DFT results

DFT (PBEsol) predicts that LuCuNI [P3m1] has a calculated smallest direct gap of 1.290 eV.
DFT-LDA predicts that Fe3GaC [Pm-3m] (NM calculation) (remark: doubtful: it includes the strain energy of another functional's geometry) has an energy relative to the ferromagnetic start of -11.33 meV per Fe atom.
MACE-MPA-0 (machine-learned potential) gives ordered Sc0.5Al0.5N [Fd-3m] an energy of formation of -1.6 eV/atom.
DFT (PBE) gives Zr2Co12AlSn11 [P-6m2] a volume of 16 Å³/atom.
DFT (PBE) predicts that NbC [P63/mmc] (on the lattice of NbN) (remark: doubtful) has a mean Fermi velocity of 4.280 10⁵ m/s.
In experiments on unstrained Al2Cu (I4/mcm), the volume is 14.96 Å³/atom (diffraction). EAM (force field) predicts that Al2Cu [P-3m1] (+4.5% equibiaxial strain in (11-20)) (remark: doubtful: it relaxed to a cell whose proportions differ from the given one's by over 8%) has a volume of 16 Å³/atom.
PBE+U predicts that AgMnCrF6 [P321] has a largest spin moment on one atom of 4.670 μB.
DFT-LDA gives Ta3NbC4 [C2/m] an energy of formation of -0.7 eV/atom.
optB86b-vdW gives SiC2 (silicon dicarbide) [P-3m1] (+0.5% equibiaxial strain in (0001)) an energy relative to the unstrained cell of 0.777 meV/atom and a mean in-plane stress, positive in tension of 2.753 GPa.
DFT (PBEsol) gives SrTaTe3 [P6_3/mmc] a volume of 30 Å³/atom.
PBE+U gives Cd4V2O7 [Cmce] a calculated gap between filled and empty bands at the mesh's k-points, which can be wider than the band gap (0 if under 0.1 eV) of 0.00 eV.
DFT (PBE) predicts that Mn3Co2Al3 [P-6m2] (using the Mn3Ir2Al3 cell parameters) has a density of states within about 0.2 eV of the Fermi level of 0.455 states/eV per atom, a spin polarisation near the Fermi level of 36.14 % and a largest spin moment on one atom of 3.423 μB.
DFT (PBE) gives antiperovskite Sr3SnO [Pm-3m] a bulk modulus of 44 GPa.
DFT (PBEsol) gives Si3GeSn2 [Imm2] an energy of formation of 0.1 eV/atom.
PBE0@PBE predicts that Ca2ZrGeO6 [Amm2] has a calculated smallest direct gap of 5.743 eV.
r2SCAN meta-GGA gives ordered Zr0.25Ti0.75Si2 [Amm2] a lattice constant a of 7.176 Å, a lattice constant b of 3.574 Å, a lattice constant c of 13.91 Å, a density of 4.277 g/cm³, a mean distance to the nearest neighbour of 2.503 Å and a shortest distance from Ti to its first shell of neighbours of 2.584 Å.
r2SCAN meta-GGA gives a sheet of WMoS3Se (remark: doubtful) an ionization energy of 6.1 eV.
DFT-LDA gives Ag3Cu3Sn2 [Pmm2] (-0.5% equibiaxial strain in (001)) a density of states within about 0.2 eV of the Fermi level of 0.269 states/eV per atom, an energy relative to the unstrained cell of 0.315 meV/atom and a mean in-plane stress, positive in tension of -0.410 GPa.
When SrFe2As2 (I4/mmm) is measured, the plasma energy is 1.72 eV (in the basal plane, optical reflectivity), the plasma energy is 2.16 eV (in the basal plane, for the total of two Drude terms, at 300 K, by spectroscopic ellipsometry, on a single crystal) and the plasma energy is 1.5 eV (single crystal, in the basal plane, low-frequency Drude component, above the spin density wave transition, approximate, optical reflectance). DFT (PBEsol) gives SrFe2As2 (Sr-122) [I4/mmm] a density of states within about 0.2 eV of the Fermi level of 0.566 states/eV per atom, a Drude plasma energy (mean over directions) of 2.939 eV, a Drude plasma energy (in the basal plane) of 2.914 eV, a Drude plasma energy (along c) of 2.989 eV, a resistivity times mean free path, ρλ (mean over directions) of 20.55 10⁻¹⁶ Ω m² and a resistivity times mean free path, ρλ (in the basal plane) of 21.29 10⁻¹⁶ Ω m².
r2SCAN meta-GGA gives ordered AlP0.25As0.75 [R3m] a density of 3.393 g/cm³, a mean distance to the nearest neighbour of 2.422 Å, a lattice constant a of 3.977 Å, a lattice constant c of 38.98 Å and a mean distance from the Al site to its 4 nearest neighbours of 2.436 Å.
DFT (PBEsol) gives CuAu-ordered AlInAs2 [P-4m2] a calculated band gap of 0.6 eV.
When unstrained TiO2 (rutile, P42/mnm) is measured, the static permittivity is 114. DFT (PBE) gives TiO2 (titanium dioxide) [P4_2/mnm] (using the GeO2 cell parameters) a static permittivity of 103.
DFT (PBEsol) predicts that ordered Li4Si0.5Ge0.5O4 [Amm2] (-0.8% uniaxial deformation along [010]) has a volume of 9 Å³/atom.
Experiment gives GaP (F-43m) a volume of 20.24 Å³/atom (diffraction). MACE-MPA-0 (machine-learned potential) gives rock salt gallium phosphide a volume of 17 Å³/atom.
HSE06@PBE predicts that Bi4PO4Cl [C2/m] (-2% equibiaxial strain in (001)) has a calculated smallest direct gap of 0.875 eV.
DFT (PBE) predicts that Ti2CSi [Pmmn] (using the Zr2CSi cell parameters) has a density of states within about 0.2 eV of the Fermi level of 0.519 states/eV per atom.
DFT (PBE) predicts that Zn4S3O [P-43m] has a calculated smallest direct gap of 1.059 eV.
PBE+U predicts that Cs2Bi2Fe2O7 [P-3m1] has a largest spin moment on one atom of 4.170 μB.
PET-OMat-S (machine-learned potential) gives MnFePtNi5 [Imma] a volume of 12 Å³/atom.
Measurements on CuO (C2/c) find a density of 6.45 g/cm³ (298 K). DFT (PBEsol) gives rock salt cupric oxide a lattice constant a of 4.175 Å, a density of 7.259 g/cm³, a mean distance to the nearest neighbour of 2.088 Å, a shortest distance from O to its first shell of neighbours of 2.088 Å and a longest distance from O to its first shell of neighbours of 2.088 Å.
DFT (PBE) gives Mn2CoNi [P4/mmm] a density of states within about 0.2 eV of the Fermi level of 0.729 states/eV per atom, a spin polarisation near the Fermi level of 45.90 %, a largest spin moment on one atom of 3.286 μB, a Drude plasma energy (mean over directions) of 4.414 eV, a Drude plasma energy (in the basal plane) of 4.504 eV and a Drude plasma energy (along c) of 4.230 eV.
HSE06@PBE gives ordered Na3OBr0.5I0.5 [P4/mmm] a calculated band gap of 3.4 eV.